Computed values

formula & symmetry & method & remark & top optical phonon [cm⁻¹] & observed \\
\hline
MgVO2 & R-3m & r2SCAN+U & without LO-TO splitting & 573 & - \\
Sc3GaO6 & R-3 & DFT-r2SCAN & without LO-TO splitting & 693 & - \\
Ga2BaGeS6 & P1 & r2SCANh & without LO-TO splitting & 413 & - \\
MoLaO4 & C2/c & r2SCAN+U & without LO-TO splitting & 786 & - \\
spinel Fe2MnO4 & Fd-3m & r2SCAN+U & without LO-TO splitting & 633 & Fe2MnO4 (Fd-3m): highest zone-centre phonon = 609 cm⁻¹ (nanostructure, 6 nm, Raman) \\
Al3ErBaSiO3N4 & P63mc & r2SCANh & without LO-TO splitting & 943 & - \\
calcium-ferrite-type Ga2CaO4 & Pnma & r2SCAN+rVV10 & without LO-TO splitting & 682 & - \\
monoclinic ZrO2 & P21/c & PBE0 & without LO-TO splitting & 759 & highest zone-centre phonon = 753 cm⁻¹ (monoclinic, powder, Raman spectroscopy) \\
ZnCu2GeTe2S2 & C2 & DFT-r2SCAN & without LO-TO splitting & 328 & - \\
InCu2BS4 & I-4 & B3LYP & without LO-TO splitting & 577 & - \\
CuBSeS & Cc & r2SCANh & without LO-TO splitting & 648 & - \\
tetragonal VLaO4 & - & DFT-HSE06 & without LO-TO splitting & 909 & VLaO4 (P21/c): highest zone-centre phonon = 882 cm⁻¹ (single crystal, polarized Raman) \\
CdAl4As4S & R3m & DFT-r2SCAN & without LO-TO splitting & 457 & - \\
K2CdC2O6 & R-3m & DFT-r2SCAN & without LO-TO splitting & 1414 & - \\
MnMg3Te4 & P-4m2 & DFT-r2SCAN & without LO-TO splitting & 287 & - \\
PrLi3S3 & R-3 & DFT-r2SCAN & without LO-TO splitting & 409 & - \\